Calculated properties

At the hybrid DFT (HSE06) level, TiLa2CaO6 in P2_1/c, monoclinic shows a calculated energy band gap of 5.02 eV. According to hybrid DFT (HSE06), ZnSc2O4 in Fd-3m has a calculated min. direct gap of 4.89 eV. According to DFT (r2SCAN), SrGe3 in I4/mmm, tetragonal has a density of 5.57 g/cm3, an E_compound − E_competing phases of 144 meV per atom, a cohesive energy per atom of 3.64 eV per atom and a total DOS at the Fermi energy of 0.38 per eV per atom. At the DFT (r2SCAN) level, CuAlBr4 in P-42c shows a density of 3.87 g/cm3, an E_compound − E_competing phases of -28 meV per atom and a cohesive energy per atom of 3.12 eV per atom. According to hybrid DFT (HSE06), Cr3GaMg2S8 in R-3m, rhombohedral has a calculated min. direct gap of 2.38 eV. At the r²SCAN+rVV10 level, the (331) facet of Al4Sb3As in P-43m, cubic (remark: may be polar) shows a γ_surf of 0.96 J m-2. According to HSE06+D3, Mg3Tl4F10 in I4/mmm, tetragonal has a heat of formation of -2.79 eV per atom. According to DFT (r2SCAN), InSc3O in Pm-3m, cubic has an incompressibility of 106 GPa. According to DFT (r2SCAN), ScInTe3 in R3m has a heat of formation of -0.94 eV per atom. According to r²SCAN+U, Ni3Mo2O11Te in C2/m, monoclinic has a volume per atom of 12.1 Å3/atom. In the lab, it shows a volume of 12.08 Å³/atom (293 K, diffraction). At the r²SCANh level, Mo2As2O9 in Pbcn, orthorhombic shows a net spin moment of 0.00 μB per atom. At the r²SCAN+U level, SnMnMgO4 in Imma, orthorhombic shows a density of 5.18 g/cm3.